Simulation summary

| crystal | symmetry | case | functional | result | experiment |
|---|---|---|---|---|---|
| C7H4Cl2O | P2_1 | - | rVV10 | volume 12.1 A^3/atom | volume 12.56 Å³/atom (120 K, diffraction) |
| dry ice (CO2) | - | - | HISS | computed Eg 9.57 eV | - |
| Co3Ir2Si5 | C2/m | - | PBEsol | formation energy per atom -0.48 eV/atom | - |
| PdSn3Bi3 | I4mm | - | PET-MAD-S 1.6 (machine-learned potential) | formation energy per atom 0.07 eV/atom | - |
| Y10CdAg | Cmmm | - | r2SCAN | electronic DOS in a window of about ±0.4 eV centered on the Fermi energy 1.442 states/eV per atom; relative energy vs. I4/mmm ordering -0.907 meV atom⁻¹ | - |
| Al8C2S7O | Cm | -0.75% equibiaxial strain in (010) | PBEsol | effective mass of electrons 0.32 m₀ | - |
| C6H4F8N2O6 | P-1 | - | HSE06+D3 | computed Eg 6.34 eV | - |
| YIrGe2 | Cmcm | - | v2-sregTM | computed Eg 0.00 eV | - |